Simulation summary

Calculations on BaSr2Nb3O9 (P4/mmm) with MACE-MPA-0 (machine-learned potential) yield a shear modulus (Hill average) of 73.65 GPa, a Young's modulus (Hill average) of 192.5 GPa, an elastic constant C11 of 319.5 GPa, an elastic constant C12 of 90.37 GPa, an elastic constant C13 of 89.16 GPa and an elastic constant C33 of 317.4 GPa.
With BLYP, we obtain for CaZrSb2 (R-3m) a density of states within about 0.2 eV of the Fermi level of 0.235 states/eV per atom, a mean Fermi velocity of 5.037 10⁵ m/s, a shear modulus (Hill average) of 28.56 GPa, a Young's modulus (Hill average) of 72.03 GPa, an elastic constant C11 of 87.64 GPa and an elastic constant C12 of 27.47 GPa.
Calculations on tetragonal EuAu3Si (P4/nmm, No. 129) with PBE+U yield a largest spin moment on one atom of 6.730 μB.
Calculations on trigonal W3MoSe6Te2 (P3m1, No. 156) (+0.75% biaxial strain in the (0001) plane) with rev-vdW-DF2 yield a computed smallest direct gap of 1.072 eV.
With PBE+U, we obtain for orthorhombic Mg3Cr2O7 (Cmcm, No. 63) a volume of 10 Å³ per atom.
With r²SCAN, we obtain for Cu2AlGaO4 (P-3m1) a mean electron effective mass of 0.57 electron masses.
With SevenNet-0 (machine-learned potential), we obtain for orthorhombic MgHf2O5 (Cmcm, No. 63) (+1% biaxial strain in the (010) plane, other dimensions held) an energy relative to the unstrained cell of 2.636 meV/atom and a mean in-plane stress, positive in tension of 3.074 GPa.
Experiment gives YRh (CsCl type, Pm-3m) at ambient pressure a = 3.41 Å (298 K). With PBE, we obtain for B2 YRh (Pm-3m, No. 221) (at 4 GPa) a lattice constant a of 3.395 Å, a density of 8.139 g/cm³, a mean distance to the nearest neighbour of 2.940 Å, a shortest distance from Y to its first shell of neighbours of 2.940 Å, a longest distance from Y to its first shell of neighbours of 2.940 Å and a change in volume of -3.366 %.
Calculations on Pd2SeS3 (Pc) (-0.8% biaxial strain in the (001) plane) with rev-vdW-DF2 yield a density of states within about 0.4 eV of the Fermi level of 0.189 states/eV per atom, an energy relative to the unstrained cell of 1.125 meV/atom and a mean in-plane stress, positive in tension of -1.046 GPa.
Calculations on monoclinic Co5PdNi (Cm, No. 8) with MACE-MPA-0 (machine-learned potential) yield a formation energy of 0.1 eV per atom.
Calculations on trigonal Ru3CoAl6 (P3m1, No. 156) with SevenNet-l3i5 (machine-learned potential) yield a formation energy of -0.5 eV per atom.
Calculations on orthorhombic HfRu2IrO8 (Pmmm, No. 47) with r²SCAN (remark: doubtful: it includes the strain energy of another functional's geometry) yield a formation energy of -1.7 eV per atom.
Calculations on CuSbSe2 (R3m) with SevenNet-l3i5 (machine-learned potential) yield a lowest optical phonon at the zone centre (negative if imaginary) of -25.73 cm⁻¹.
With PBEsol, we obtain for tetragonal TiRu2Al (P4/mmm, No. 123) a volume of 14 Å³ per atom.
Calculations on ZrTi3Si4 (Pm) (+3.6% shear strain between [100] and [010]) with PBE yield a density of states within about 0.2 eV of the Fermi level of 0.323 states/eV per atom, an energy relative to the unstrained cell of 5.520 meV/atom and a shear stress of 3.110 GPa.
In experiments on unstrained MgF2 (P42/mnm), the optical gap is 11.8 eV (single crystal). Calculations on tetragonal magnesium fluoride (-1.2% biaxial strain in the (001) plane) with PBE+D3 yield a computed band gap of 6.7 eV.
With MACE-MPA-0 (machine-learned potential), we obtain for tetragonal Cs2AuBiI6 (P4/mmm, No. 123) (remark: without LO-TO splitting) a highest zone-center phonon frequency of 109 cm⁻¹.
Calculations on trigonal Ga2YB3As6 (P3m1, No. 156) with LDA yield a formation energy of 0.1 eV per atom.
With PBEsol, we obtain for monoclinic Ni3Sn2Bi2 (Cm, No. 8) a volume of 19 Å³ per atom.
With Stillinger-Weber (force field), we obtain for rhombohedral Zn5S3Se2 (R3m, No. 160) (-2% uniaxial strain along [1-100]) an energy relative to the unstrained cell of 2.201 meV/atom and a uniaxial stress, positive in tension of -1.673 GPa.
With PBE, we obtain for monoclinic Mg2FeB6 (C2/m, No. 12) a volume of 9 Å³ per atom.
In the lab, unstrained CaH2O2 (brucite type, P-3m1) shows a highest zone-centre phonon of 3645 cm⁻¹ (powder, infrared spectroscopy). Calculations on CaH2O2 (P-3m1) (-0.75% biaxial strain in the (0001) plane) with PBE+D3(BJ) (remark: without LO-TO splitting) yield a highest zone-center phonon frequency of 3721 cm⁻¹.
Calculations on monoclinic CuAsCl4 (C2/m, No. 12) with PBE+D3(BJ) yield a formation energy of -0.6 eV per atom.
Calculations on orthorhombic Mn2Co2N (Cmmm, No. 65) (+0.5% uniaxial strain along [100]) with PBE (remark: doubtful) yield a spin polarisation near the Fermi level of 27.83 %.